DFT results

In the lab, AgVO3 (C2/c) shows a volume of 14.08 Å³/atom (diffraction). r2SCAN predicts that AgVO3 [Fmmm] has a volume per atom of 16.1 Å³/atom. r2SCAN gives rhombohedral Fe$_{3}$GaGeTe$_{3}$ [R3m] a G of 15 GPa and a Young's modulus (Y) of 39 GPa. r2SCAN predicts that orthorhombic CdGa$_{3}$SiP$_{5}$ [C222$_{1}$] has a D$_{calc}$ of 4.06 g/cc, a formation energy ΔE$_{cp}$ relative to the most competing phases of 21 meV per atom and an E$_{coh}$ of 3.53 eV atom⁻¹. r2SCAN gives hexagonal LiGa$_{2}$ [P6$_{3}$/mmc] a heat of formation of -0.27 eV atom⁻¹. r2SCAN+U predicts that the (001) face of monoclinic KNi$_{2}$CoO$_{6}$ [C2/c] (spin polarization neglected) has a surface energy γ of 0.43 J/m2. r2SCAN gives the (100) surface of AgSe [Pbca] a surface energy γ of 0.29 J/m2. full matrix elements in PBEsol, on HSE06's bands gives orthorhombic InTe (indium(II) telluride) [Pnnm] (carriers: holes) a hole mobility calculated with full matrix elements of 150 cm² V⁻¹ s⁻¹. r2SCAN gives the (100) face of tetragonal BAs (boron monoarsenide) [P4$_{2}$/mnm] a surface energy γ of 0.95 J/m2. r2SCAN gives VWN2 [Pbcm] a heat of formation of -0.80 eV atom⁻¹. r2SCAN predicts that orthorhombic La$_{3}$S$_{4}$ [Cmmm] has a computed energy band gap of 0.00 eV. r2SCAN gives CaY4ReIr2AlH24 [R3m] a net spin moment of 0.00 μB/atom. r2SCAN+rVV10 gives HgGa2Si6Se2 [R-3m] a formation energy ΔE$_{cp}$ relative to the most competing phases of 29 meV per atom. HSE06 with spin-orbit coupling where it matters, at 300 K predicts that orthorhombic ordered InSe$_{0.25}$S$_{0.75}$ [Pmn2$_{1}$] has a conduction-band DOS effective mass from HSE06 of 0.50 m_0. r2SCAN predicts that WPd2 [Immm] has a computed energy band gap of 0.00 eV. r2SCAN+U predicts that monoclinic Cs$_{4}$KNiO$_{4}$ [P2$_{1}$/c] has a volume per atom of 27.9 Å³/atom. HSE06 gives cubic Cs$_{2}$PtSe$_{12}$ [P2$_{1}$3] a computed smallest direct band-gap energy E$_{g}$,dir of 1.91 eV. hybrid HSE06, quasi-harmonic to first order predicts that CrZrV2O6 [R3] has an α$_{L}$ (directional avg., 300 K, HSE06) of 5.4 ppm/K, a HSE06 mean CLTE, 300 K to 1000 K of 6.9 ppm/K, a Grüneisen γ (300 K, HSE06) of 1.10 and a HSE06-calculated thermal pressure slope α$_{V}$·K$_{T}$ at 300 K of 3.18 MPa/K. r2SCAN predicts that ScRu2Ge2 [I4/mmm] has a net spin moment of 0.00 μB/atom. r2SCAN gives hexagonal Ni$_{3}$GaTeSe [P6$_{3}$mc] (remark: the magnetic order is undecided) a net spin moment of 0.00 μB/atom. r2SCAN+rVV10 predicts that orthorhombic PbSn [Immm] has a B$_{0}$ of 50 GPa. r2SCAN predicts that tetragonal GaMo$_{4}$O$_{6}$ [P4/mbm] has a G of 77 GPa and a Young's modulus (Y) of 199 GPa. r2SCAN predicts that La2(SeO3)3 [P-1] has a G of 26 GPa and a Young's modulus (Y) of 66 GPa. r2SCAN predicts that trigonal Hf$_{6}$ON$_{2}$ [P$\bar{3}$1m] has a G of 110 GPa and a Young's modulus (Y) of 277 GPa. r2SCAN gives rhombohedral LiCa$_{2}$Pd$_{3}$ [R$\bar{3}$m] a volume per atom of 18.6 Å³/atom.